DFT results

Crystal, Symmetry, System, experiment, Functional, Remark, Atomic volume [Å3/atom]
Al2AuS3I, Cm, -, -, PET-MAD-S 1.6 (machine-learned potential), -, 24
TiSi3C4, P3m1, +1.6% uniaxial strain along [0001], -, PET-OMAD-S (machine-learned potential), -, 11
Mg2SeTe, P3m1, -0.5% (0001) biaxial strain, -, LDA, -, 28
Ca3SrTe2S2, Cmmm, +1.5% (001) biaxial strain, -, PET-MAD-S 1.6 (machine-learned potential), -, 30
Ga4CdZnO8, C2/m, -, -, r2SCAN, -, 11
Pd2Fe2ScZr3, I4mm, -, -, PET-OMat-S (machine-learned potential), doubtful: it relaxed to a cell whose proportions differ from the given one's by over 8%, 17
Ga2Se5, C2/m, -, -, r2SCAN+D4, -, 25
rock-salt indium(III) arsenide, -, -, InAs (F-43m): volume = 27.79 Å³/atom (diffraction), PET-OMAD-S (machine-learned potential), -, 23